DFT results

Within DFT (PBEsol), SnGeSi4 (Cm, No. 8) (remark: without LO-TO splitting) is found to have an ω_max(Γ) of 495 cm^-1.
Within N12, CsRbPdH2 (R3m, No. 160) (remark: without LO-TO splitting) is found to have an ω_max(Γ) of 1684 cm^-1.
Within DFT (PBEsol), Cu2IrGa (P4/mmm, No. 123) (remark: without LO-TO splitting) is found to have an ω_max(Γ) of 240 cm^-1.
Cu2STe (P-4m2) was studied in DFT-LDA (remark: without LO-TO splitting), where its ω_max(Γ) equals 373 cm^-1.
As measured, Lu2C3N6 (R-3c) has a highest zone-centre phonon of 2080 cm⁻¹ (infrared). Lu2C3N6 (R-3c, No. 167) was studied in DFT (PBEsol) (remark: without LO-TO splitting), where its ω_max(Γ) equals 2245 cm^-1.
Within HSEsol, ZrNb4 (C2/m, No. 12) (remark: without LO-TO splitting) is found to have an ω_max(Γ) of 171 cm^-1.
Within DFT (r2SCAN), LiScSn2O6 (R3, No. 146) (+2.4% strain along [0001], no Poisson relaxation) (remark: without LO-TO splitting) is found to have an ω_max(Γ) of 682 cm^-1.
In3Al4Sb7 (R3m, No. 160) was studied in DFT (r2SCAN) (remark: without LO-TO splitting), where its ω_max(Γ) equals 324 cm^-1.